WC run on monoclinic InScY6N8 in P2/m (remark: doubtful: it includes the strain energy of another functional's geometry) finished: E_f = -1.63 eV/atom
r²SCAN run on orthorhombic V5Nb in Cmmm, under biaxial strain of -1% in the (001) plane finished: length of lattice vector a = 4.251 Å, cell parameter along the b axis = 12.86 Å, lattice constant c = 3.067 Å, density = 6.886 g/cm^3, avg. NN distance rNN = 2.545 Å, smallest first-neighbour distance of niobium = 2.621 Å
HSE06 run on monoclinic Cu2InLaCa2Se6 in Pm finished: E_f = -1.36 eV/atom
MACE-MPA-0 (machine-learned potential) run on triclinic Fe4As5O13 in P-1 (remark: not the ground state) finished: V/N = 14.9 Å3/atom; vs experiment: volume = 13.43 Å³/atom (diffraction)
PBEsol run on CaLaCuS3 in Cmcm finished: CBM effective mass = 1.08 m0
HSE06@PBE run on monoclinic Zn6S2Se3Te in Pm finished: calculated band gap = 1.84 eV
HSEsol run on triclinic PbSn3Au2Sr3 in P1, P1 configuration, 50% heteroatomic pairs (remark: doubtful: it includes the strain energy of another functional's geometry) finished: relative energy vs. the Cm ordering with 33% heteroatomic pairs = -5.975 meV/atom
r²SCAN run on Zr2NbWN4 in C2/m finished: ⟨dNN⟩ (Nb site, 6-fold coordination) = 2.202 Å
PBEsol run on Sn4S3Te in C2/m finished: calculated band gap = 0.00 eV
LDA run on tetragonal CuLaMg2Ba in P4/mmm finished: electronic density of states near the Fermi level (within about 0.2 eV) = 1.054 states/eV per atom
r²SCAN run on monoclinic NbBi2CsSe6 in C2/m (remark: doubtful: it includes the strain energy of another functional's geometry) finished: E_f = -0.70 eV/atom
HSE06 run on Zr6SiP2 in P-62m finished: electronic density of states near the Fermi level (within about 0.2 eV) = 0.235 states/eV per atom
PET-OMat-S (machine-learned potential) run on tetragonal SnCuAu2 in P4/mmm (remark: without LO-TO splitting) finished: highest-frequency Γ mode without LO–TO splitting = 134 cm^-1
HSE06 run on Mg2HgO3 in P2/m, on the lattice of Mg2CdO3 finished: calculated min. direct gap = 1.228 eV
MACE-MPA-0 (machine-learned potential) run on TiTaPt2AlCu3 in Pmm2 finished: B0 = 175 GPa
HSE06 run on orthorhombic BiSr2CsO5 in Immm finished: E_f = -1.94 eV/atom
LDA run on trigonal Mg2PbCl6 in P-31m, applied [1-100]–[11-20] shear of +3.38% finished: calculated min. direct gap = 4.072 eV
rev-vdW-DF2 run on monoclinic Mo3SSe5 in Cm, under biaxial strain of -0.75% in the (001) plane finished: V/N = 19.8 Å3/atom
optB88-vdW run on orthorhombic Al8Ni2Nb in Immm, under biaxial strain of +4.5% in the (100) plane (remark: doubtful: the average over energy may be far from the value at the Fermi level itself, and can even change the other way) finished: electronic density of states near the Fermi level (within about 0.4 eV) = 0.324 states/eV per atom
r²SCAN run on monoclinic NiAgPt2Si4 in Pm, under biaxial strain of -1.5% in the (001) plane finished: electronic density of states near the Fermi level (within about 0.2 eV) = 0.301 states/eV per atom, energy relative to the unstrained structure = 4.344 meV/atom, average in-plane stress (σxx + σyy)/2 (tensile > 0) = -3.044 GPa
r²SCAN run on KNiRhCl6 in P-31m finished: magnetic moment per atom = 0.22 μB/atom
HSE06 run on AlCo3 in Pm-3m finished: magnetic moment per atom = 1.13 μB/atom
r²SCAN run on hexagonal GaTlHf4N2 in P-6m2 finished: E_f = -1.16 eV/atom
PBEsol run on rhombohedral SnCdMg3O6 in R3m finished: electronic density of states near the Fermi level (within about 0.4 eV) = 0.291 states/eV per atom